Sc2TcAu (Fm-3m, no. 225), spin-orbit: if heavy by Ziman's formula (on r2SCAN's electron-phonon coupling, with PBEsol's spin-orbit correction) → temperature coefficient of the phonon-limited resistivity at room temperature (r2SCAN, with any spin-orbit correction) 0.372 % per K
LiZn3 (R32, no. 155) by phonons alone in r2SCAN, at 300 K → mean free path of conduction electrons at room temperature with the r2SCAN meta-GGA 14.0 nm
Mg2TeBr2 (R3m, no. 160) by HSE06+D3 → theoretical VBM–CBM gap 2.28 eV
BeMnO2 (I-42d, no. 122) by r2SCAN+U → largest atomic magnetic moment 3.98 μB, saturation magnetisation μ_0M_s 0.00 T, energy change from FM to the most stable non-FM ordering -203 meV per magnetic atom
Ba3Al7Si16 (P-43n), (111) surface by r²SCAN → surface energy per unit area 0.88 J/m^2
ordered BeTe0.8S0.2 (I-4m2, no. 119) by r2SCAN+rVV10 → total magnetic moment per atom 0.00 μB/atom
calcite-type InBO3 (R-3c) by r²SCAN → cell volume per atom 10.5 Å³ per atom [lab value: volume 10.36 Å³/atom (296 K, diffraction)]
CaCoTi2O6 (P42/nmc, no. 137) by r2SCAN+U → shear elastic modulus 117 GPa, E-modulus 297 GPa